| formula | space group | functional | remark | result | experiment |
|---|---|---|---|---|---|
| Mn2O3 | #43 | r2SCAN+U+rVV10 | - | largest site-resolved magnetic moment 3.36 μB; magnetic polarization J 1.87 T; E(lowest non-FM order) − E(FM) 11 meV per magnetic atom | Mn2O3 (Pbca): ordered moment = 4.2 μB (for Mn, 2 K, neutron powder diffraction) |
| KIrO3 | Cmcm | DFT-r2SCAN | - | largest site-resolved magnetic moment 0.32 μB; magnetic polarization J 0.00 T; E(lowest non-FM order) − E(FM) -10 meV per magnetic atom | - |
| Sr2AlOsO6 | #5 | r2SCAN+rVV10 | - | largest site-resolved magnetic moment 1.12 μB; magnetic polarization J 0.00 T; E(lowest non-FM order) − E(FM) -254 meV per magnetic atom | - |
| Ca3EuN2H2 | #160 | DFT-r2SCAN | the magnetic order is undecided | largest site-resolved magnetic moment 6.60 μB; magnetic polarization J 0.62 T; E(lowest non-FM order) − E(FM) 0.0 meV per magnetic atom | - |
| UCuSn | #194 | DFT-r2SCAN | - | largest site-resolved magnetic moment 2.70 μB; magnetic polarization J 0.00 T; absolute spin polarisation at the Fermi level 0.0 %; E(lowest non-FM order) − E(FM) -12 meV per magnetic atom | - |
| K3ReH6 | #225 | r2SCAN+rVV10 | - | largest site-resolved magnetic moment 0.68 μB; magnetic polarization J 0.00 T; E(lowest non-FM order) − E(FM) -126 meV per magnetic atom | - |
| spinel CuCr2Se4 | - | r2SCAN+rVV10 | - | largest site-resolved magnetic moment 2.84 μB; magnetic polarization J 0.44 T; absolute spin polarisation at the Fermi level 54 %; E(lowest non-FM order) − E(FM) 46 meV per magnetic atom | ordered moment = 2.3179 μB (spinel, for Cr, 298 K, B site), saturation moment per atom = 0.7186 μB (4.2 K, magnetometry) |
| GdCu6O8I | #225 | DFT-r2SCAN | - | largest site-resolved magnetic moment 6.84 μB; magnetic polarization J 0.18 T; absolute spin polarisation at the Fermi level 94 %; E(lowest non-FM order) − E(FM) -20 meV per magnetic atom | - |